Simulation summary

GGA-PBEsol run on ordered ZrNiSi₀.₇₅Ge₀.₂₅ [Pm] finished: atomic volume = 14.7 Å3/atom
GGA-PBEsol run on Hf₂Al intermetallic [I4/mmm] finished: atomic volume = 19.7 Å3/atom
HSE run on silver tetracyanoborate [P4̄3m], -1.6% uniaxial strain along [001] finished: atomic volume = 19.3 Å3/atom
GGA-PBEsol run on Ti₃Ga₄ intermetallic [Immm], -1% uniaxial strain along [100] finished: atomic volume = 15.4 Å3/atom
PET-OMat-S (machine-learned potential) run on Co₃Cu intermetallic [P6̄m2], -1.6% biaxial strain in the (0001) plane finished: atomic volume = 10.8 Å3/atom
PET-OMat-S (machine-learned potential) run on copper tin telluride (CuSn₂Te₃) [Immm] finished: atomic volume = 28.1 Å3/atom
r²SCAN run on NaGeBi [P63mc] finished: atomic volume = 29.6 Å3/atom
PET-OMat-S (machine-learned potential) run on titanium tantalum chromium carbide (TiTaCr₂C₄) [R3̄m] finished: atomic volume = 9.7 Å3/atom
rMS-RPBEl run on Pt₂Ag intermetallic [I4/mmm] finished: atomic volume = 15.6 Å3/atom
GGA-PBEsol run on Hf₆CN₂ [P3̄1m], -0.5% biaxial strain in the (10-10) plane finished: atomic volume = 15.3 Å3/atom
r²SCAN run on zirconium iridium silicide (ZrIrSi) [P2₁/m] finished: atomic volume = 16.1 Å3/atom
r2SCAN+D3(BJ) run on SbN2F5 [Immm] (remark: doubtful: two programs disagree under rev-vdW-DF2) finished: atomic volume = 16.1 Å3/atom
HSE run on Cs₂GeClBr₃ [Immm], -1% biaxial strain in the (001) plane finished: atomic volume = 37.8 Å3/atom
PET-OMat-S (machine-learned potential) run on Ag9InSn2 [P-6m2] finished: atomic volume = 19.8 Å3/atom
PET-MAD-S 1.6+D3(BJ) (machine-learned potential) run on AuCl3 [P21/c], +1.5% biaxial strain in the (001) plane finished: atomic volume = 25.9 Å3/atom; vs observed: unstrained AuCl3 (P21/c): volume 26.81 Å³/atom (diffraction)
vdW-DF-C09 run on SrCuSn intermetallic [P6₃/mmc] (remark: doubtful: it relaxed to a cell whose proportions differ from the given one's by over 8%) finished: atomic volume = 25.5 Å3/atom
GGA-PBEsol run on ordered Hg₀.₂₅Mg₀.₇₅S₀.₇₅Te₀.₂₅ [R3m] finished: atomic volume = 25.4 Å3/atom
GGA-PBEsol run on Ge₃Pb₃C₄ [R3m] finished: atomic volume = 17.2 Å3/atom
CHGNet 0.3.0 (machine-learned potential) run on Cr3Mo3Si2 [R-3], -1% uniaxial strain along [1-100] finished: atomic volume = 13.4 Å3/atom
AM05 run on A15 Zr₃Sn [Pm3̄n] finished: atomic volume = 21.6 Å3/atom; vs observed: volume 22.31 Å³/atom (diffraction)
GGA-PBEsol run on BaRa₂Ga₃Si₃H₃ [R3] finished: atomic volume = 20.8 Å3/atom
r²SCAN run on Ag₂CuAl₄ intermetallic [R3̄m] finished: atomic volume = 16.2 Å3/atom
rev-vdW-DF2 run on BiSbP₂Te₆ [Cm], -4.5% biaxial strain in the (100) plane finished: atomic volume = 29.0 Å3/atom
GGA-PBEsol run on PbCd₅Se₄Te₂ [P3m1] finished: atomic volume = 31.8 Å3/atom